When LiZnN (F-43m) is measured, the formation enthalpy is -137 kJ/mol (powder, high-temperature oxide melt drop solution calorimetry). vdW-DF2 gives half-Heusler LiZnN a formation energy of -0.35 eV per atom.

Experiment gives PtS2 (P-3m1) a formation enthalpy of -26.64 kcal/mol (298 K). DFT-r2SCAN gives 1T-PtS2 a formation energy of -0.45 eV per atom.

DFT-HSE06 predicts that FeGe2 (I4/mcm) has a formation energy of 0.09 eV per atom.

When InBr (Cmcm) is measured, the formation enthalpy is -175.3 kJ/mol (298 K). SCAN gives InBr (Cmcm, #63) a formation energy of -0.75 eV per atom.

vdW-DF2 predicts that IrSi3 (P63mc, #186) has a formation energy of 0.32 eV per atom.

Measurements on Mg48Si34O85(OH)62 (Pm) find a formation enthalpy of -70942 kJ/mol (antigorite, 298 K, natural sample A, slight iron content, drop solution calorimetry). BLYP predicts that antigorite (Mg48Si34O85(OH)62) has a formation energy of -2.34 eV per atom.

BEEF-vdW predicts that A15 Zr3Au (Pm-3n) has a formation energy of -0.30 eV per atom.

In experiments on SrWO4 (I41/a), the formation enthalpy is -393 kcal/mol (298 K). revPBE+D3 gives scheelite SrWO4 (I41/a, #88) a formation energy of -2.62 eV per atom.